| formula | symmetry | case | method | remark | highest optical phonon frequency at Γ [cm^-1] | expt. |
|---|---|---|---|---|---|---|
| GaAl2AsSb2 | P3m1 | - | PBE | without LO-TO splitting | 340 | - |
| InGaSb2 | Cm | - | PBEsol | without LO-TO splitting | 146 | - |
| ScTaO4 | I41md | - | MACE-MPA-0 (machine-learned potential) | without LO-TO splitting | 801 | - |
| Ta3Ge4Si2 | C222 | - | SevenNet-l3i5 (machine-learned potential) | without LO-TO splitting | 353 | - |
| zinc germanium dinitride | R3m | - | SevenNet-0 (machine-learned potential) | without LO-TO splitting | 741 | ZnGeN2 (Pna21): highest zone-centre phonon = 785.9 cm⁻¹ (single crystal, polarized micro-Raman) |
| Ti2N2O | Cmc2_1 | - | PBE | without LO-TO splitting | 848 | - |
| CoNi2Cu | Pmm2 | - | PBEsol | without LO-TO splitting | 290 | - |
| ZrMoCN | P3m1 | - | LDA | without LO-TO splitting | 739 | - |
| CdHgPCl | R3m | - | PET-MAD-S 1.6+D3(BJ) (machine-learned potential) | without LO-TO splitting | 291 | - |
| GaAl4P3Sb2 | R3m | - | PBEsol | without LO-TO splitting | 438 | - |
| WMoC | Pna2_1 | - | MACE-MPA-0 (machine-learned potential) | without LO-TO splitting | 611 | - |
| TaNbN2 | P-6m2 | - | LDA | without LO-TO splitting | 632 | - |
| Pt2CdSn | P-6m2 | - | LDA | without LO-TO splitting | 171 | - |
| TiMoN | Imma | - | SevenNet-l3i5 (machine-learned potential) | without LO-TO splitting | 604 | - |
| LiInS2 | R3m | - | MACE-MPA-0 (machine-learned potential) | without LO-TO splitting | 390 | LiInS2 (Pna21): highest zone-centre phonon = 400.4 cm⁻¹ (single crystal, polarized infrared reflectivity fit) |
| 2H-plumbous iodide | - | two-dimensional (2D) nanosheet, 2L | PBE+D3(BJ) | without LO-TO splitting | 124 | - |
| Ta2AsP | P-6m2 | - | PET-MAD-S 1.6 (machine-learned potential) | without LO-TO splitting | 388 | - |
| Mg3ZnSe4 | R-3m | - | PBEsol | without LO-TO splitting | 327 | - |
| Pd2InSb | Pmn2_1 | - | PET-OMat-S (machine-learned potential) | without LO-TO splitting | 176 | - |
| Hf3ZrN4 | C2/m | - | PBEsol | without LO-TO splitting | 535 | - |
| Ti2NbAl3 | P-3m1 | - | MACE-MPA-0 (machine-learned potential) | without LO-TO splitting | 328 | - |
| Hf2ZrS6 | C2/m | - | SevenNet-l3i5+D3(BJ) (machine-learned potential) | without LO-TO splitting | 339 | - |
| PbCdI4 | P2/m | - | PBE+D3(BJ) | without LO-TO splitting | 124 | - |
| zirconium orthogermanate | Cmmm | - | PBEsol | without LO-TO splitting | 781 | ZrGeO4 (I41/a): highest zone-centre phonon = 802 cm⁻¹ (powder, Raman spectroscopy) |